formula & symmetry & method & result & experiment \\
\hline
Co$_{5}$Fe$_{4}$ & I4/mmm, no. 139 & r2SCAN & ΔH$_{f}$ -0.14 eV atom⁻¹ & - \\
InCdRh & Fddd, no. 70 & r2SCAN & mean atomic volume 20.0 Å3/atom & - \\
CuNi$_{11}$B$_{12}$ & Cm, no. 8 & r2SCAN & ΔH$_{f}$ -0.19 eV atom⁻¹ & - \\
U6Co & I4/mcm & r2SCAN & ΔH$_{f}$ 0.00 eV atom⁻¹ & - \\
Ca3N2 & Pbcn & HSE06 & calculated energy band gap 2.27 eV & Ca3N2 (α, anti-bixbyite, Ia-3): band gap 1.55 eV \\
BeHg$_{23}$Mg$_{8}$S$_{32}$ & P$\bar{4}$2m, no. 111 & HSEsol & density 6.34 g/cm³; decomposition energy ΔE$_{d}$ (compound minus competing phases) 27 meV per atom & - \\
BaO & I4$_{1}$md, no. 109 & r2SCAN & density 6.26 g/cm³; decomposition energy ΔE$_{d}$ (compound minus competing phases) 148 meV per atom; cohesion energy 5.05 eV atom⁻¹ & BaO (Fm-3m): cohesive energy 983 kJ/mol, or 5.09 eV per atom (298 K, standard enthalpy of atomisation); BaO (rock salt, Fm-3m): density 5.992 g/cm³ (298 K, X-ray density) \\
NiZrMg$_{2}$ & Cmcm, no. 63 & r2SCAN & total magnetic moment per atom 0.00 μB per atom & - \\
NaSrAlH2F4 & P3 & HSE06 & calculated energy band gap 4.90 eV & - \\
CuWO4 & Cmmm & r2SCAN+U & largest local moment 0.66 μ_B; volume magnetization μ$_{0M}$ 0.00 T; energetic preference for ferromagnetism over the lowest-lying alternative ordering -28 meV per magnetic atom & CuWO4 (triclinic cuproscheelite, P-1): ordered moment 0.67 μB (for Cu) \\
Mg6SnO8 & Fm-3m & G0W0 with spin-orbit coupling & calculated energy band gap 6.84 eV & - \\
Cu$_{2}$Se$_{3}$O$_{10}$ & P1, no. 1 & r2SCAN+U+rVV10 & largest local moment 0.74 μ_B; volume magnetization μ$_{0M}$ 0.00 T; energetic preference for ferromagnetism over the lowest-lying alternative ordering -9 meV per magnetic atom & - \\
Au$_{3}$Sr$_{10}$LiO$_{15}$ & Cm, no. 8 & HSE06 & calculated energy band gap 1.96 eV & - \\
WSnNaCs$_{4}$O$_{3}$F$_{9}$ & R3m, no. 160 & r2SCAN & stabilization energy due to electron self-trapping 1.70 eV; electron polaron level below the CBM 3.78 eV; self-trapping energy of a metal- or metalloid-centered electron polaron 1.70 eV & - \\
AlRh$_{4}$Fe$_{3}$ & Im$\bar{3}$m, no. 229 & r2SCAN & ΔH$_{f}$ -0.47 eV atom⁻¹ & - \\
TaCsSb$_{2}$ & I$\bar{4}$2d, no. 122 & HSE06+D3 & calculated direct band gap 0.50 eV; density 5.43 g/cm³; decomposition energy ΔE$_{d}$ (compound minus competing phases) 731 meV per atom & - \\